[r²SCAN] NiCo3Si4 (space group R3, No. 146), aluminum incorporated on the silicon sublattice (Al_Si) (next to 6 Co, 1 Ni and 6 Si), with 25% aluminum: unit cell dimension a = 6.228 Å, c = 7.775 Å, average bond length at the dopant site (13 nearest neighbors) = 2.549 Å, volumetric strain based on volume per atom = 2.285 %
[GGA-PBE] Hg3Zn5Se8 (space group Pm): unit cell dimension a = 7.268 Å, unit-cell parameter b = 4.182 Å, c = 13.98 Å, β (conventional cell) = 99.87 degrees
[GGA-PBE] delafossite AgInO2 (space group R-3m): unit cell dimension a = 3.337 Å, c = 19.08 Å, ρ = 6.892 g/cm3, average nearest-neighbour interatomic distance = 2.127 Å, average distance d_avg from In to the 6 nearest atoms = 2.209 Å; vs experimental value: a = 3.276, c = 18.875 Å (3-layer polytype, powder X-ray diffraction)
[GGA-PBEsol] K4ZnPAs (space group Cm): unit cell dimension a = 9.758 Å, unit-cell parameter b = 5.634 Å, c = 9.359 Å, ρ = 2.256 g/cm3, average nearest-neighbour interatomic distance = 2.846 Å, average distance d_avg from Zn to the 2 nearest atoms = 2.244 Å
[GGA-PBE] AlGaCu2S4 (space group I-4, No. 82): unit cell dimension a = 5.357 Å, c = 10.59 Å
[GGA-PBE] Mg3P2 (space group Ia-3, No. 206), arsenic incorporated on the phosphorus sublattice (As_P) (site 2 of 2), 1/16 substitution: unit cell dimension a = 12.08 Å, average bond length at the dopant site (6 nearest neighbors) = 2.651 Å, volumetric strain based on volume per atom = 0.618 %
[PBE+D3(BJ)] ZrMoS4 (space group P-6m2), Br substituting for S (next to 3 Zr), 1 in 16: unit cell dimension a = 3.335 Å, c = 12.20 Å, average bond length at the dopant site (3 nearest neighbors) = 2.741 Å, volumetric strain based on volume per atom = 1.315 %
[GGA-PBEsol] Sn2Ge3Si7 (space group P3m1, No. 156), phosphorus incorporated on the silicon sublattice (P_Si) (site 5 of 7), 1/21 substitution: unit cell dimension a = 4.002 Å, c = 19.65 Å, average bond length at the dopant site (4 nearest neighbors) = 2.456 Å, volumetric strain based on volume per atom = -0.337 %
[GGA-PBEsol] NiAs-type VP: unit cell dimension a = 3.094 Å, c = 6.270 Å, ρ = 5.234 g/cm3, average nearest-neighbour interatomic distance = 2.377 Å, shortest interatomic contact = 2.377 Å; vs experimental value: a = 3.18, c = 6.22 Å (powder X-ray diffraction), density 4.7 g/cm³ (hexagonal)
[PBE+D3(BJ)] Mo2SSe2Te (space group P3m1, No. 156), iodine incorporated on the tellurium sublattice (I_Te), 1-in-4 doping, with +1.5% equibiaxial strain parallel to (0001): unit cell dimension a = 3.348 Å, c = 12.71 Å, volumetric strain based on volume per atom = 0.038 %
[GGA-PBEsol] ZnCdSSe (space group Pmm2, No. 25), chlorine incorporated on the sulfur sublattice (Cl_S), 1/8 substitution: unit cell dimension a = 4.056 Å, unit-cell parameter b = 4.076 Å, c = 5.815 Å, average bond length at the dopant site (4 nearest neighbors) = 2.692 Å, volumetric strain based on volume per atom = 2.217 %
[GGA-PBE] AlInSb2 (space group R3m, No. 160), lead incorporated on the indium sublattice (Pb_In), 1/7 substitution: unit cell dimension a = 4.556 Å, c = 22.53 Å, average bond length at the dopant site (4 nearest neighbors) = 2.962 Å, volumetric strain based on volume per atom = 1.799 %
[r²SCAN] Sn3Si8Ge (space group P31m, No. 157), antimony incorporated on the silicon sublattice (Sb_Si) (next to 1 Si and 3 Sn), with 4.17% antimony: unit cell dimension a = 7.046 Å, c = 6.721 Å, average bond length at the dopant site (4 nearest neighbors) = 2.712 Å, volumetric strain based on volume per atom = 1.648 %
[GGA-PBE] Cu2GeSe3 (space group Cm, No. 8), bismuth incorporated on the germanium sublattice (Bi_Ge), 1/5 substitution: unit cell dimension a = 6.963 Å, unit-cell parameter b = 11.93 Å, c = 4.088 Å, average bond length at the dopant site (4 nearest neighbors) = 2.815 Å, volumetric strain based on volume per atom = 2.383 %
[r²SCAN] Pd3Ti2 (space group Cmcm, No. 63): unit cell dimension a = 14.30 Å, unit-cell parameter b = 4.696 Å, c = 4.604 Å; vs experimental value: a = 14.33, b = 4.64, c = 4.61 Å (diffraction, on the paper's own axes)
[GGA-PBEsol] ZnPtY (space group I4mm, No. 107), copper incorporated on the zinc sublattice (Cu_Zn), with 20% copper: unit cell dimension a = 3.536 Å, c = 8.861 Å, average bond length at the dopant site (14 nearest neighbors) = 3.105 Å, volumetric strain based on volume per atom = -0.784 %
[PBE+D3(BJ)] Mo3WS6Se2 (space group P3m1, No. 156): unit cell dimension a = 3.181 Å, c = 24.48 Å
[GGA-PBE] AgAu (space group R-3m, No. 166): unit cell dimension a = 2.921 Å, c = 14.47 Å, ρ = 14.20 g/cm3, average nearest-neighbour interatomic distance = 2.921 Å, shortest interatomic contact = 2.921 Å
[GGA-PBE] marcasite RuP2, manganese incorporated on the ruthenium sublattice (Mn_Ru), 1/8 substitution: unit cell dimension a = 5.136 Å, unit-cell parameter b = 5.917 Å, c = 2.873 Å, average bond length at the dopant site (6 nearest neighbors) = 2.328 Å, volumetric strain based on volume per atom = -1.070 %
[r2SCAN+D3(BJ)] Sn2S2SeTe (space group P3m1, No. 156): unit cell dimension a = 3.806 Å, c = 12.37 Å
[PBE+D3(BJ)] Sb2Se3 (space group Pnma, No. 62), arsenic incorporated on the selenium sublattice (As_Se) (3-fold site), 1/24 substitution: unit cell dimension a = 11.76 Å, unit-cell parameter b = 3.976 Å, c = 11.22 Å, average bond length at the dopant site (3 nearest neighbors) = 2.731 Å, volumetric strain based on volume per atom = -0.370 %
[PBE+D3(BJ)] Sn3S5Se (space group P3m1), Cl substituting for S (site 1 of 5), 1 in 20: unit cell dimension a = 3.706 Å, c = 17.60 Å, average bond length at the dopant site (3 nearest neighbors) = 2.767 Å, volumetric strain based on volume per atom = 0.440 %
[r²SCAN] A15 SnZr3 (space group Pm-3n, No. 223): unit cell dimension a = 5.637 Å; vs experimental value: a = 5.63 Å (diffraction)
[GGA-PBE] A15 SnV3, lead incorporated on the tin sublattice (Pb_Sn), with 12.5% lead: unit cell dimension a = 4.971 Å, average bond length at the dopant site (12 nearest neighbors) = 2.814 Å, volumetric strain based on volume per atom = 0.484 %
[GGA-PBEsol] beta-GeTe: unit cell dimension a = 5.890 Å, ρ = 6.508 g/cm3, average nearest-neighbour interatomic distance = 2.945 Å, shortest interatomic contact = 2.945 Å; vs experimental value: a = 6.01 Å (β, rock-salt, high-temperature phase, stable above 630-700 K), density 6.16 g/cm³ (cubic, 298 K)
[r²SCAN] RuSe2 (space group Pa-3, No. 205), bismuth incorporated on the ruthenium sublattice (Bi_Ru), 1/8 substitution: unit cell dimension a = 6.101 Å, average bond length at the dopant site (6 nearest neighbors) = 2.808 Å, volumetric strain based on volume per atom = 6.697 %
[GGA-PBE] ZnMgO2 (space group R-3m, No. 166): unit cell dimension a = 3.037 Å, c = 29.73 Å
[GGA-PBEsol] SnRh2 (space group Pnma, No. 62): unit cell dimension a = 5.517 Å, unit-cell parameter b = 4.198 Å, c = 8.025 Å; vs experimental value: a = 5.52, b = 4.221, c = 8.209 Å (diffraction, on the paper's own axes)
[rev-vdW-DF2] GeBrI (space group P3m1, No. 156): unit cell dimension a = 4.135 Å, c = 6.561 Å
[r²SCAN] Ga2InAlO6 (space group R3, No. 146), cadmium incorporated on the aluminum sublattice (Cd_Al), 1/4 substitution: unit cell dimension a = 5.118 Å, c = 13.69 Å, average bond length at the dopant site (6 nearest neighbors) = 2.192 Å, volumetric strain based on volume per atom = 2.707 %
[PBE+D3(BJ)] CuC2N2S2 (space group P-1, No. 2): unit cell dimension a = 3.815 Å, unit-cell parameter b = 5.531 Å, c = 5.986 Å; vs experimental value: a = 3.916, b = 5.656, c = 6.068 Å (triclinic chain structure, 295 K, synchrotron powder XRD, on the paper's own axes)
[GGA-PBE] TaNb2ZrSi8 (space group C222, No. 21): unit cell dimension a = 4.882 Å, unit-cell parameter b = 8.769 Å, c = 8.502 Å